MgHf3B4C2 in R-3m, #166 was studied in PBEsol, where its incompressibility equals 206 GPa. Within r2SCAN, LiGa4GeO8 in F-43m, #216 is found to have an incompressibility of 162 GPa. NOF3 in P63mc, #186 was studied in r²SCAN+rVV10, where its incompressibility equals 7 GPa. Within r2SCAN, NbIn4 in Im-3m is found to have an incompressibility of 64 GPa. Within r²SCAN+rVV10, CuAsS in Imm2 is found to have an incompressibility of 82 GPa. Zr3Zn in Pm-3m, #221 was studied in r²SCAN+rVV10, where its incompressibility equals 100 GPa. Zr4C3Cl2 in P-3m1 was studied in r2SCAN, where its incompressibility equals 59 GPa. Within r2SCAN, Mg2BeSiB2C2 in P3m1, #156 is found to have an incompressibility of 161 GPa. ZnNi(BO3)2 in R-3, #148 was studied in r²SCAN+U, where its incompressibility equals 180 GPa. Hf2ZrO3N2 in Cmcm, #63 was studied in r2SCAN, where its incompressibility equals 190 GPa. WO3 in P21/c, #14 was studied in r²SCAN+U, where its incompressibility equals 48 GPa. HfTi2Mo in F-43m, #216 was studied in PBEsol, where its incompressibility equals 129 GPa. Tb2Rh5P2 in P4/mmm, #123 was studied in r2SCAN, where its incompressibility equals 160 GPa. Bi4CuGeIr7Te3Se8 in R3, #146 was studied in r2SCAN, where its incompressibility equals 120 GPa. TlPbZrNbO6 in R3m was studied in r2SCAN, where its incompressibility equals 126 GPa. Lu3CdO in Pm-3m was studied in r2SCAN, where its incompressibility equals 94 GPa. Within r2SCAN, GeSiN2 in Pna21 is found to have an incompressibility of 152 GPa. Within r2SCAN, Sr5Ca4MgTe10 in R-3m, #166 is found to have an incompressibility of 38 GPa. KSbP2S6 in P21 was studied in r²SCAN+rVV10, where its incompressibility equals 19 GPa. Within r²SCAN+U, briartite (Cu2FeGeS4) is found to have an incompressibility of 81 GPa. YAu2Sn in Fm-3m was studied in r2SCAN, where its incompressibility equals 99 GPa. Ti2Rh5Ga in Pbam, #55 was studied in r2SCAN, where its incompressibility equals 233 GPa. Ta2VW2C2 in I4/mmm, #139 was studied in PBEsol, where its incompressibility equals 299 GPa. Sr2Ti2O5 in P42/mmc, #131 was studied in r2SCAN, where its incompressibility equals 156 GPa. TaMn2 in P63/mmc, #194 was studied in r2SCAN, where its incompressibility equals 119 GPa. Within r2SCAN, stannite-type Cu2MgSnS4 is found to have an incompressibility of 71 GPa. Within r²SCAN+rVV10, Zn(IO3)2 in P21/c, #14 is found to have an incompressibility of 35 GPa. In experiments on Zn(IO3)2 (P21), the bulk modulus is 21.6 GPa (powder, high-pressure X-ray diffraction). Within r²SCAN+rVV10, La3RuON4 in I4/mcm, #140 is found to have an incompressibility of 143 GPa. V4Be2C5 in R-3m, #166 was studied in r2SCAN, where its incompressibility equals 268 GPa. CaCeAs2 in R-3m, #166 was studied in r2SCAN, where its incompressibility equals 62 GPa. Sc2Ti2PN3 in P63/mmc was studied in PBEsol, where its incompressibility equals 213 GPa. GeSi3O8 in P3221, #154 was studied in r2SCAN, where its incompressibility equals 42 GPa.